First-principles data

formula	space group	theory	max. ΔG_pbx per Mn atom (pH 0, 1.23 to 1.8 V) [eV]
MnMoO6Te	P21212	derived from a Pourbaix diagram (r2SCAN+rVV10, with tabulated energies of ions and oxides)	4.51
MnNbO4	I41md	derived from a Pourbaix diagram (r2SCAN+U, with tabulated energies of ions and oxides)	1.53